Simulation summary

1. CsCl-type TiRu: DFT (PBE) lattice constant a 3.081 Å [experimental value: a = 3.07 Å (B2)]
2. monoclinic K3SmAs2S8 in C2/c: vdW-DF3-opt2 lattice constant a 10.329 Å, lattice constant b 18.556 Å, lattice constant c 8.725 Å, cell angle β 116.40 degrees
3. triclinic lanthanum copper manganese sulfide La4Cu6MnS10 in P-1: SCAN lattice constant a 6.590 Å, lattice constant b 7.285 Å, lattice constant c 8.815 Å, cell angle α 83.54 degrees, cell angle β 74.24 degrees, cell angle γ 89.80 degrees
4. tetragonal ErAu2 intermetallic in I4/mmm: BEEF-vdW lattice constant a 3.740 Å, lattice constant c 9.115 Å [experimental value: a = 3.662, c = 8.92 Å (MoSi2 type)]
5. tetragonal KAg2PS4 in I-42m: r2SCAN+rVV10 lattice constant a 6.625 Å, lattice constant c 8.053 Å [experimental value: a = 6.598, c = 8.155 Å (single crystal, 293 K, single-crystal X-ray diffraction)]
6. L12 Mn3Ir: DFT (r2SCAN) lattice constant a 3.817 Å [experimental value: a = 3.78 Å (L12 (AuCu3 type))]
7. tetragonal Li2PbGeS4 in I-42m: DFT (r2SCAN) lattice constant a 6.522 Å, lattice constant c 7.882 Å [experimental value: a = 6.522, c = 7.76 Å]
8. Sc5Ge3 in P63/mcm: r2SCAN+D4 lattice constant a 7.915 Å, lattice constant c 5.877 Å [experimental value: a = 7.939, c = 5.883 Å (Mn5Si3 type, x-ray diffraction)]
9. CrB-type nickel monoboride: revPBE lattice constant a 2.966 Å, lattice constant b 7.399 Å, lattice constant c 2.996 Å [experimental value: a = 2.925, b = 7.396, c = 2.966 Å (diffraction, on the paper's own axes)]
10. orthorhombic YF3 in Pnma: HSEsol lattice constant a 6.322 Å, lattice constant b 6.803 Å, lattice constant c 4.333 Å [experimental value: a = 6.353, b = 6.85, c = 4.393 Å (diffraction, on the paper's own axes)]
11. tetragonal yttrium orthovanadate (YVO4) in I4_1/amd: r2SCAN0 lattice constant a 7.088 Å, lattice constant c 6.253 Å [experimental value: a = 7.12, c = 6.29 Å (zircon)]
12. C14 HfAl2: optB88-vdW lattice constant a 5.240 Å, lattice constant c 8.691 Å [experimental value: a = 5.244 Å (MgZn2 type (C14))]
13. T′-Nd2CuO4 in I4/mmm: DFT (PBE) lattice constant a 3.977 Å, lattice constant c 12.378 Å [experimental value: a = 3.94, c = 12.15 Å (tetragonal)]
14. zero-dimensional perovskite tetracesium lead hexabromide: r2SCAN+D3 lattice constant a 13.683 Å, lattice constant c 17.308 Å [experimental value: a = 13.73, c = 17.32 Å (diffraction)]
15. monoclinic iodine monochloride (ICl) in P2_1/c: DFT (LDA) lattice constant a 11.216 Å, lattice constant b 4.174 Å, lattice constant c 11.593 Å, cell angle β 118.15 degrees
16. TbInO3 in P63cm: LAK lattice constant a 6.368 Å, lattice constant c 12.395 Å [experimental value: a = 6.319, c = 12.295 Å (hexagonal YMnO3 type)]
17. iseite (Mn2Mo3O8): revTPSS lattice constant a 5.785 Å, lattice constant c 10.222 Å [experimental value: a = 5.795, c = 10.265 Å (12 K, X-ray powder diffraction)]
18. cubic Nb3Au intermetallic in Pm-3n: rVV10 lattice constant a 5.279 Å [experimental value: a = 5.21 Å (A15)]
19. CsTi3Bi5 in P6/mmm: HSEsol lattice constant a 5.701 Å, lattice constant c 9.602 Å
20. CaFeSi2O6 in C2/c: rVV10 lattice constant a 10.019 Å, lattice constant b 8.938 Å, lattice constant c 5.234 Å, cell angle β 103.42 degrees [experimental value: a = 9.843, b = 9.007, c = 5.24 Å (1.4 K, powder neutron diffraction, on the paper's own axes)]
21. orthorhombic cesium gadolinium mercury selenide CsGdHgSe3 in Cmcm: DFT (r2SCAN) lattice constant a 4.308 Å, lattice constant b 16.127 Å, lattice constant c 11.182 Å [experimental value: a = 4.276, b = 15.877, c = 11.114 Å (153 K, diffraction, on the paper's own axes)]
22. tetragonal Zn3P2S8 in P-4n2: r2SCAN+rVV10 lattice constant a 7.754 Å, lattice constant c 9.074 Å [experimental value: a = 7.823, c = 9.053 Å (diffraction)]
23. perovskite praseodymium scandate: r2SCAN+D4 lattice constant a 5.797 Å, lattice constant b 8.035 Å, lattice constant c 5.607 Å [experimental value: a = 5.78, b = 8.024, c = 5.607 Å (orthorhombic perovskite, Pnma setting, powder X-ray diffraction, on the paper's own axes)]
24. columbite-type nickel niobate: DFT (r2SCAN) lattice constant a 14.038 Å, lattice constant b 5.686 Å, lattice constant c 5.014 Å [experimental value: a = 14.032, b = 5.687, c = 5.033 Å (diffraction, on the paper's own axes)]
25. tetragonal Na2MnGe2Se6 in I4/mcm: r2SCAN+rVV10 lattice constant a 7.745 Å, lattice constant c 18.980 Å [experimental value: a = 7.772, c = 19.077 Å (153 K, diffraction)]
26. Mo3Sb7 in Im-3m: MS2 lattice constant a 9.555 Å [experimental value: a = 9.591 Å (Ir3Ge7 type)]
27. iridarsenite (iridium diarsenide): PBE0 lattice constant a 6.054 Å, lattice constant b 6.072 Å, lattice constant c 6.160 Å, cell angle β 113.11 degrees [experimental value: a = 6.055, b = 6.072, c = 6.159 Å (powder, on the paper's own axes)]
28. cubic NbRh3 intermetallic in Pm-3m: PBE+D3 lattice constant a 3.853 Å [experimental value: a = 3.865 Å (L1_2)]
29. orthorhombic aluminum oxychloride (AlOCl) in Pmmn: rVV10 lattice constant a 3.192 Å, lattice constant b 3.644 Å, lattice constant c 7.784 Å [experimental value: a = 3.61, b = 3.62, c = 7.67 Å (diffraction, on the paper's own axes)]
30. cubic PtCu3 intermetallic in Pm-3m: OFR2 lattice constant a 3.666 Å [experimental value: a = 3.68 Å (cP4)]
31. cubic lithium zinc phosphide (LiZnP) in F-43m: DFT (r2SCAN) lattice constant a 5.708 Å [experimental value: a = 5.751 Å (powder, X-ray diffraction)]
32. cubic LuPd3 intermetallic in Pm-3m: OFR2 lattice constant a 4.026 Å [experimental value: a = 4.036 Å (diffraction)]